Simulation summary

Crystal; Space group; System; measured; Method; Remark; Result
scheelite-type silver pertechnetate; -; -; -; r²SCAN; -; net magnetic moment μ 0.00 μ_B/atom
Ca3Y2O6; P-3m1; -; -; r²SCAN; -; "G-modulus 64 GPa; Young's modulus 165 GPa"
L21 Co2TaAl; -; -; -; r²SCAN; -; "transport spin polarization (negative if minority spins dominate) 100 %; smallest principal plasma frequency 3.23 eV; plasma frequency maximized over polarization directions 3.23 eV; ρλ figure of merit 24.9 10⁻¹⁶ Ω m²; ρλ figure of merit along the optimum axis 24.9 10⁻¹⁶ Ω m²; (ρλ)_max (worst axis) 24.9 10⁻¹⁶ Ω m²"
Al4SiC4; Pmmn; -; Al4SiC4 (P63mc): volume = 11.20 Å³/atom (298 K, diffraction); r²SCAN; -; mean atomic volume 11.1 Å^3/atom
dilanthanum triselenide; Pnma; -; La2Se3 (I-43d): formation enthalpy = -223 kcal/mol (298 K); HSE; -; ΔHf -2.29 eV atom⁻¹
Mn6Sn2B; P-62m; -; -; r2SCAN, with faces that a learned potential relaxed and DFT didn't; -; nanoparticle formation energy ΔEf at a size of 5 nm, using slab models relaxed only with a machine-learned interatomic potential 0.123 eV atom⁻¹
Cu2MgSnTe4; I-4; hydrogen interstitial (H_i); -; r2SCAN, against HSE06's band edges; -; "donor ionisation energy (EC − ED) 0.04 eV; defect acceptor level above the valence band edge 0.67 eV; deepest defect level measured from the nearest band edge 0.04 eV; E_f(H_i⁺, EF = E_VBM) 1.24 eV"
Mo8NiP3; P1; -; -; r²SCAN; -; net magnetic moment μ 0.00 μ_B/atom
Si15C17; P-42m; -; -; r²SCAN; -; bulk elastic modulus 233 GPa
CsHf10RhZn3Bi4; P4mm; -; -; r²SCAN; -; "crystal density 10.76 g/cm^3; energy relative to competing phases 44 meV atom⁻¹; cohesive energy 4.70 eV atom⁻¹; density of states at the Fermi level 0.61 per eV per atom"
SmAgS2; I41md; -; -; r²SCAN; -; "crystal density 5.81 g/cm^3; energy relative to competing phases 31 meV atom⁻¹"
KLiSc2Te4; R-3m; -; -; r2SCAN+rVV10; -; bulk elastic modulus 37 GPa
NaHf2N3; P63/mmc; -; -; r²SCAN; -; computed minimum vertical gap between the valence and conduction bands 2.88 eV
LiCa7Cu8O16 (101); Cm; -; -; r²SCAN; -; surface energy per unit area 1.06 J/m2
Ni6Pd5Ge6; Amm2; -; -; r²SCAN; -; net magnetic moment μ 0.00 μ_B/atom
KHg4Ga5Se6S6; P1; -; -; DD-r2SCANH with spin-orbit coupling; -; computed VBM–CBM gap 2.32 eV
SrMgSi (001); P4/nmm; -; -; r²SCAN; -; work function φ 1.74 eV
In2WO4 (001); C2; -; -; r2SCAN+rVV10; may be polar; surface energy per unit area 0.38 J/m2
w-boron nitride (10-10); P63mc; -; -; r2SCAN+rVV10; -; surface energy per unit area 2.49 J/m2
Rh2Ir7HgSn8Bi2 (0001); R-3m; -; -; r²SCAN; -; work function φ 4.11 eV
ZnFe7Si4O16; Pc; -; -; r2SCAN+U; -; ΔHf -2.21 eV atom⁻¹
BeZn3; P63/mmc; -; -; r2SCAN+rVV10; -; "crystal density 6.81 g/cm^3; energy relative to competing phases 109 meV atom⁻¹; cohesive energy 2.13 eV atom⁻¹; density of states at the Fermi level 0.16 per eV per atom"
Mn2IrB2; Cmmm; -; -; r²SCAN; -; bulk elastic modulus 230 GPa
NaCuO2; C2/m; -; -; r²SCAN; -; bulk elastic modulus 74 GPa
Sc8(CN2)3N6; P-31m; -; -; HSEsol; -; ΔHf -1.46 eV atom⁻¹
Al4Si3O12; I-42d; -; -; r²SCAN; -; net magnetic moment μ 0.00 μ_B/atom
hcp elemental cadmium; P63/mmc; -; -; r2SCAN+rVV10; -; net magnetic moment μ 0.00 μ_B/atom
Sr3Sn2Se5; C2/m; -; -; HSE; -; "computed minimum vertical gap between the valence and conduction bands 1.71 eV; computed energy gap including spin-orbit interaction 1.50 eV"
TiW2Au (221); P42/mmc; -; -; r²SCAN; -; surface energy per unit area 2.65 J/m2
Bi3PtGe2O11; P222; neutral O vacancy, O-rich; -; r²SCAN; -; E_form 0.55 eV
Lu2PtSi3; P6/mmm; -; -; r²SCAN; -; "crystal density 9.43 g/cm^3; energy relative to competing phases -55 meV atom⁻¹; cohesive energy 5.71 eV atom⁻¹; density of states at the Fermi level 0.31 per eV per atom"
ordered Cs2NiTe2.5S0.5; Pm; -; -; HSE; -; computed VBM–CBM gap 1.48 eV